First-principles data

[HSE06] alpha-PbO2-type SnO2 (space group Pbcn): calculated band gap = 2.69 eV; vs experimental value: SnO2 (Pbcn): band gap = 3.74 eV (film, optical transmission)
[LDA] AuW (space group Pm-3m): density of states within about 0.4 eV of the Fermi level = 1.154 states/eV per atom